Crystal  Space group  System  Theory  Cell volume per atom [Å^3/atom]  observed
W2MoSi6  C222  +1.6% uniaxial strain along [100]  PET-OMAD-S (machine-learned potential)  13.4  -
Sr2NbWO6  P4/m  at 8 GPa  PET-OMat-S (machine-learned potential)  13.1  -
SiZrO4  P21  -  PBE  10.3  SiZrO4 (I41/amd): volume 10.99 Å³/atom (diffraction)
In2AlN3  P-3m1  -  PBEsol  11.1  -
AuInO3  C2/c  -  PBE  14.3  -
fluorite HfO2  -  at 8 GPa  MACE-MPA-0 (machine-learned potential)  10.6  HfO2 (Fm-3m) at ambient pressure: volume 11.15 Å³/atom (diffraction)
Y2InVO7  Cm  -  PET-OMat-S+D3(BJ) (machine-learned potential)  15.7  -
MoIr  R-3m  +4.5% biaxial strain in the (0001) plane  PBEsol  15.6  unstrained MoIr (Pmma): volume 14.64 Å³/atom (diffraction)
Sr2ZrRuO6  C2/m  -1.5% uniaxial strain along [100]  MACE-MPA-0 (machine-learned potential)  13.4  -
NbWN2I2  Cm  -  PBE+D3(BJ)  18.1  -
MnGe  P213  -0.75% biaxial strain in the (001) plane  PBEsol  12.7  -
ordered Sn0.5Si0.5O2  Cmmm  -  PET-OMat-S (machine-learned potential)  10.2  -